DFT results

With LDA, we obtain for HISeTi (Cm) a volume of 17.6 Å³/atom.

Calculations on F6RaRb (Pm-3) (ε_[001] = -2%, uniaxial) with PBEsol yield a volume of 17.2 Å³/atom.

With PET-OMAD-S (machine-learned potential), we obtain for full-Heusler AuBiSr2 a volume of 30.2 Å³/atom.

Calculations on HfO8Si2Ti (C222) (ε_[010] = -0.75%, uniaxial) with PET-MAD-S 1.6+D3(BJ) (machine-learned potential) yield a volume of 10.5 Å³/atom.

Calculations on CdCu2S2Se2Sn (Fmm2) with HSE06 yield a volume of 23.1 Å³/atom.

Calculations on Ag2AlZn3 (R-3m) with PBEsol yield a volume of 15.2 Å³/atom.

With r²SCAN, we obtain for CaMn2NSi2 (I4/mmm) (remark: not the ground state) a volume of 14.8 Å³/atom.

With AM05, we obtain for CoCuNi (I4mm) a volume of 10.7 Å³/atom.

Calculations on AsGaInP (Pmm2) with PET-OMat-S+D3(BJ) (machine-learned potential) yield a volume of 24.2 Å³/atom.

With PBEsol, we obtain for NbSi2Ti2 (P4/mbm) (ε_[110] = +3%, uniaxial) a volume of 15.2 Å³/atom.

Calculations on As2In5N2P (R3m) with HSE03 yield a volume of 22.3 Å³/atom.

Calculations on Ta2S5 (Cmmm) with SevenNet-0 (machine-learned potential) (remark: doubtful: it relaxed to a cell whose proportions differ from the given one's by over 8%) yield a volume of 24.9 Å³/atom.

Calculations on Ba2SiSnZn2 (P-6m2) with PBEsol+D3 yield a volume of 27.7 Å³/atom.

Calculations on FePtNi2 (P4/mmm) with EAM (force field) yield a volume of 11.6 Å³/atom.

Calculations on BaAg2S2 (I4/mmm) with r²SCAN yield a volume of 22.7 Å³/atom. Measurements on BaAg2S2 (P-3m1) find a volume of 23.97 Å³/atom (diffraction).

Calculations on Hg2MgSe6Zn3 (P3m1) with LDA yield a volume of 24.4 Å³/atom.

With PBEsol, we obtain for Ga3In2P3Te3 (Pmm2) a volume of 26.2 Å³/atom.

Calculations on AsCl4Sb3Te4 (Cm) with r2SCAN+D3(BJ) yield a volume of 31.0 Å³/atom.

With r²SCAN, we obtain for MgZr3N (Pmmm) (-3.6% uniaxial strain along [100]) a volume of 18.7 Å³/atom.

With r²SCAN, we obtain for CuMg4Rh (P4/mmm) a volume of 17.1 Å³/atom.

Calculations on Bi2O8SbV (I-4) with vdW-DF2 yield a volume of 14.8 Å³/atom.

With PBEsol, we obtain for LaHfNi2Ge2 (P-3m1) a volume of 17.7 Å³/atom.

Calculations on MoNiAu2 (P4mm) with PET-OMat-S (machine-learned potential) yield a volume of 15.5 Å³/atom.

Calculations on zinc-blende AlN with LDA yield a volume of 10.2 Å³/atom. Measurements on AlN (P63mc) find a volume of 10.43 Å³/atom (diffraction).

With PBEsol, we obtain for CaPSY (R3m) a volume of 22.4 Å³/atom.

With WC, we obtain for CuAu-ordered CuInS2 a volume of 21.1 Å³/atom. Measurements on CuInS2 (I-42d) find a volume of 21.20 Å³/atom (diffraction).

With MACE-MPA-0 (machine-learned potential), we obtain for NaYOsH6 (F-43m) (at 8 GPa) a volume of 8.9 Å³/atom.

Calculations on GeS2 (P4_2/nmc) with rev-vdW-DF2 yield a volume of 22.3 Å³/atom. Experimentally, GeS2 (I-42d) has a volume of 22.88 Å³/atom (diffraction).

With PET-OMat-S (machine-learned potential), we obtain for MnO2Zn (P-4m2) a volume of 13.3 Å³/atom.

Calculations on HgMn3SeTe3 (P3m1) with HSE06 (remark: not the ground state) yield a volume of 31.8 Å³/atom.

Calculations on AlAs3Ga4Sb2 (R3m) with r²SCAN yield a volume of 25.2 Å³/atom.

With HSE06, we obtain for Au10InSn (C2/m) a volume of 18.3 Å³/atom.